[r2SCAN] Zr7N6F2 (P-3m1): calculated VBM–CBM gap = 0.00 eV
[HSE06] GeBO3 (P21/c): calculated VBM–CBM gap = 6.03 eV
[G0W0 with spin-orbit coupling] ordered Mg₀.₅Zn₀.₅Te (R3m): calculated VBM–CBM gap = 2.57 eV
[HSE06+D3] C10H17 (P-1): calculated VBM–CBM gap = 3.37 eV
[HSE06] WO3 (P63/m): calculated VBM–CBM gap = 4.86 eV; vs lab value: WO3 (P21/c): band gap = 2.8 eV (n-type)
[HSE06] Pt2SnO6 (P-31m): calculated VBM–CBM gap = 1.97 eV
[HSE06] Al₂Be₂Sr₂O₇ (R-3m): calculated VBM–CBM gap = 5.03 eV
[DD-r2SCANH with spin-orbit coupling] InBa₂LiTe₃ (P3m1): calculated VBM–CBM gap = 2.19 eV
[r2SCAN] Ni₇Mn₂Ho₃ (R-3m) (remark: 4f levels left out): calculated VBM–CBM gap = 0.00 eV
[an optimally tuned hybrid with spin-orbit coupling] AlAsO₄ (P2/c): calculated VBM–CBM gap = 5.84 eV
[HSE06] LuLi₃At₆ (P312): calculated VBM–CBM gap = 3.29 eV
[r2SCAN] ZnLu₂S₄ (P6₃mc): calculated VBM–CBM gap = 1.51 eV; vs lab value: ZnLu2S4 (olivine type, Pnma): band gap = 3.7 eV
[HSE06+D3] SnGa₂CdP₄ (Pc): calculated VBM–CBM gap = 1.69 eV
[evGW0] Y₂CS (P6₃/mmc): calculated VBM–CBM gap = 0.79 eV
[HSE06] SnScLi (F-43m): calculated VBM–CBM gap = 1.03 eV
[HSE06] YSi₃O (P-3m1): calculated VBM–CBM gap = 0.99 eV
[r2SCAN] WAuCuTe₄ (P-42c): calculated VBM–CBM gap = 0.45 eV
[r2SCAN] ordered Ga₀.₂₅Al₀.₇₅As (P-43m): calculated VBM–CBM gap = 1.52 eV; vs lab value: Ga0.25Al0.75As (alloy, F-43m): band gap = 2.0 eV (300 K, indirect, Schottky barrier photoresponse)
[r2SCAN] Tc₂ThSiC (Cmcm): calculated VBM–CBM gap = 0.00 eV
[HSEsol] In₃AgSb₂Te₂ (P-4m2): calculated VBM–CBM gap = 0.44 eV
[PBEsol] ZnNiLuGe₂ (I-4m2): calculated VBM–CBM gap = 0.00 eV
[HSE06] IrYN₂ (R-3m): calculated VBM–CBM gap = 2.73 eV
[r2SCAN] C15 Mo₂Zr (Fd-3m): calculated VBM–CBM gap = 0.00 eV; vs lab value: band gap = 0 eV (Laves, a metal, no gap)
[HSE06+D3] SbSiTe₃ (R-3): calculated VBM–CBM gap = 0.71 eV; vs lab value: band gap = 0.6 eV (powder, optical absorption edge)